{"formula": "YVO4", "sg": "I41/amd", "case": "+0.5% uniaxial strain along [001]", "xc": "r2SCAN", "lattice parameter along the a axis [angstrom]": 7.120, "unit cell dimension c [angstrom]": 6.328, "density [g/cc]": 4.221, "⟨dNN⟩ [angstrom]": 1.810, "shortest V–neighbor distance in the first coordination shell [angstrom]": 1.712, "maximum distance from V to its first-shell neighbors [angstrom]": 1.712, "expt.": "unstrained YVO4 (zircon type, I41/amd): a = 7.123, c = 6.292 Å; unstrained YVO4 (zircon, I41/amd): density = 4.23 g/cm³ (single crystal)"}
{"formula": "hexagonal ZnTe (zinc telluride)", "sg": "P63mc, no. 186", "xc": "PBEsol", "enthalpy of formation [eV per atom]": -0.40, "expt.": "ZnTe (zincblende, F-43m): formation enthalpy = -119.2 kJ/mol (298 K)"}
{"formula": "NbNi", "sg": "P4/mmm", "xc": "PET-OMat-S (machine-learned potential)", "bulk elastic modulus [GPa]": 178}
{"formula": "orthorhombic Zr2PtAl3", "sg": "Cmmm, no. 65", "xc": "PET-OMat-S (machine-learned potential)", "polycrystalline shear modulus in the Voigt-Reuss-Hill approximation [GPa]": 62.43, "Hill Young's modulus EH [GPa]": 159.8, "ν_VRH": 0.280, "aggregate compressional wave velocity VP [km/s]": 5.341, "speed of sound (shear waves, polycrystal) [km/s]": 2.953, "Debye temperature from elastic constants [K]": 375.7}
{"formula": "trigonal Ba2CaTe3", "sg": "P-3m1, no. 164", "xc": "r2SCAN", "enthalpy of formation [eV per atom]": -2.03}
{"formula": "hexagonal Mg2ZnBN3", "sg": "P63/mmc, no. 194", "xc": "r2SCAN", "lattice parameter along the a axis [angstrom]": 3.443, "unit cell dimension c [angstrom]": 16.47, "density [g/cc]": 3.276, "⟨dNN⟩ [angstrom]": 1.739}
{"formula": "orthorhombic Sc4AsSe3", "sg": "Cmmm, no. 65", "xc": "PBEsol", "volume per atom [Å3/atom]": 19.7}
{"formula": "monoclinic KHI2", "sg": "C2/c, no. 15", "xc": "r2SCAN+rVV10", "average electron effective mass [m0]": 0.50}
{"formula": "CdGaPSe", "sg": "R3m", "xc": "PBEsol", "remark": "doubtful", "εs": 13.4}
{"formula": "tetragonal Sc2MnFeAu8", "sg": "I4/mmm, no. 139", "xc": "PBEsol", "magnetic moment per atom [μB/atom]": 0.59}
{"formula": "cubic Ba2ZrTiO6", "sg": "Fm-3m, no. 225", "case": "+1.5% uniaxial strain along [111], other dimensions held", "xc": "HSE06", "calculated minimum direct band gap [eV]": 3.790}
{"formula": "tetragonal Ta3WMo2", "sg": "P4/mmm, no. 123", "xc": "MACE-MPA-0 (machine-learned potential)", "volume per atom [Å3/atom]": 17.0}
{"formula": "tetragonal MgHg2ZnTe4", "sg": "I-42m, no. 121", "xc": "PBEsol", "polycrystalline shear modulus in the Voigt-Reuss-Hill approximation [GPa]": 15.08, "Hill Young's modulus EH [GPa]": 40.42, "elastic modulus C11 [GPa]": 55.40, "elastic modulus C12 [GPa]": 36.61, "elastic modulus C13 [GPa]": 35.69, "elastic modulus C33 [GPa]": 52.02}
{"formula": "tetragonal Ag2HgSiS4", "sg": "I-42m, no. 121", "xc": "PBEsol", "orientationally averaged effective hole mass (harmonic average) [m0]": 0.850, "polycrystalline shear modulus in the Voigt-Reuss-Hill approximation [GPa]": 18.02, "Hill Young's modulus EH [GPa]": 49.69, "elastic modulus C11 [GPa]": 83.23, "elastic modulus C12 [GPa]": 60.53}
{"formula": "monoclinic Rb3GaP2O8", "sg": "C2/m, no. 12", "xc": "r2SCAN", "lowest q = 0 optical phonon frequency ν_opt (minus sign if imaginary) [cm-1]": 60.72, "ε∞ (isotropic average)": 2.739, "static refractive index n(0) averaged over directions": 1.655}
{"formula": "orthorhombic Ti3Co", "sg": "Immm, no. 71", "case": "+4.5% shear strain between [100] and [001]", "xc": "PBEsol", "density of states N(E) averaged over approximately EF ± 0.2 eV [states/eV per atom]": 1.195, "mean magnitude of the group velocity on the Fermi surface [10⁵ m/s]": 2.400, "E_strained − E_unstrained [meV/atom]": 6.062, "tangential stress [GPa]": 2.991}
{"formula": "monoclinic Sr2CrNbO6", "sg": "C2/m, no. 12", "case": "+3% uniaxial strain along [010], other dimensions held", "xc": "r2SCAN+rVV10", "remark": "not the ground state", "largest local magnetic moment (spin contribution) [μB]": 2.501}
{"formula": "cubic ZrIr7", "sg": "Fm-3m, no. 225", "xc": "PBEsol", "volume per atom [Å3/atom]": 14.6}
{"formula": "rhombohedral Ti3Mo2", "sg": "R-3m, no. 166", "case": "+1% biaxial strain in the (0001) plane", "xc": "EAM (force field)", "remark": "without LO-TO splitting", "highest phonon wavenumber at q = 0 (without LO–TO splitting) [cm-1]": 305}
{"formula": "tetragonal Mo8Pd", "sg": "I4/mmm, no. 139", "xc": "HSE06", "volume per atom [Å3/atom]": 15.4}
{"formula": "rhombohedral ScInSb2S6", "sg": "R3m, no. 160", "case": "-1.5% biaxial strain in the (0001) plane", "xc": "rVV10", "lowest q = 0 optical phonon frequency ν_opt (minus sign if imaginary) [cm-1]": 20.27}
{"formula": "rhombohedral Mn (manganese)", "sg": "R-3m, no. 166", "case": "at 5 GPa", "xc": "PBEsol", "volume per atom [Å3/atom]": 10.2, "expt.": "Mn (I-43m) at ambient pressure: volume = 12.21 Å³/atom (298 K, diffraction)"}
{"formula": "LuLiSTe", "sg": "R-3m", "xc": "r2SCAN", "orientationally averaged effective hole mass (harmonic average) [m0]": 0.678}
{"formula": "1T-tin diselenide", "sg": "P-3m1, no. 164", "case": "+4.5% uniaxial strain along [11-20]", "xc": "r2SCAN+D3(BJ)", "calculated band gap Eg [eV]": 0.51, "expt.": "unstrained SnSe2 (CdI2 type, P-3m1): band gap = 1.03 eV (single crystal, 77 K, indirect, forbidden transitions, phonon energy ignored, optical absorption edge)"}